## (SF6)(F2) (C2/c), (11-1) surface
r2SCAN+rVV10 results
surface energy: 0.08 J/m2

## La₁₇GdO₂₄Cl₆ (P1, No. 1)
r²SCAN results
volume: 20.9 Å³/atom

## Sr₁₅PdSn₈O₃₂ (Pm, No. 6)
r²SCAN results
volume: 14.9 Å³/atom

## PdCd₂In (P6₃/mmc, No. 194)
r²SCAN results
bulk modulus: 88 GPa

## La2Ti2O7 (Cmc21)
HSE results
formation energy: -3.48 eV/atom

## TcSn₁₅Ge₃₁Si₁₆S (P1, No. 1)
r²SCAN results
density: 4.91 g/cm³
energy above competing phases: 119 meV/atom
cohesive energy: 3.88 eV/atom

## Th₂GeO₂S (P4/nmm, No. 129)
r²SCAN results
net magnetic moment: 0.00 μB/atom

## InAlTeO₆ (P-31c, No. 163)
r2SCAN+rVV10 results
volume: 11.0 Å³/atom

## Sc₈C₄N (R-3m, No. 166)
r²SCAN results
shear modulus: 73 GPa
Young's modulus: 179 GPa

## CuVO2 (C2/m)
r2SCAN+U results
remark: the magnetic order is undecided
largest atomic moment: 1.52 μB
magnetisation: 0.00 T

## monoclinic copper germanium sulfide
HSE results
theoretical band gap: 1.23 eV
experiment: band gap = 1.59 eV (exciton photoluminescence)

## Mg₃SeS₂ (Immm, No. 71)
r2SCAN+rVV10 results
static permittivity that screens a point charge: 15.1

## Cu₃Hg₂Be₂In₂AlTe₁₀ (C2, No. 5)
HSE results
theoretical least direct gap: 1.50 eV
theoretical band gap with spin-orbit coupling: 1.25 eV
density: 6.15 g/cm³
energy above competing phases: 13 meV/atom

## Fe₂Ga₅Si (Pnnm, No. 58)
r²SCAN results
largest atomic moment: 0.59 μB
magnetisation: 0.10 T
size of the spin polarisation at Fermi level: 100 %
lead of parallel spins over the best other order: 12 meV per magnetic atom

## LiSr₇Ir₁₆O₄₈ (Cm, No. 8)
r²SCAN results
energy above competing phases: 32 meV/atom

## Au₂NiAl (P4mm, No. 99), (1 1 1) slab, ISPIN = 1
r²SCAN results
surface energy: 1.20 J/m2